Simulation summary

formula; symmetry; experiment; method; volume [Å³ per atom]
TiO2; P6222; TiO2 (P42/mnm): volume 10.41 Å³/atom (diffraction); GFN1-xTB (tight binding); 17.0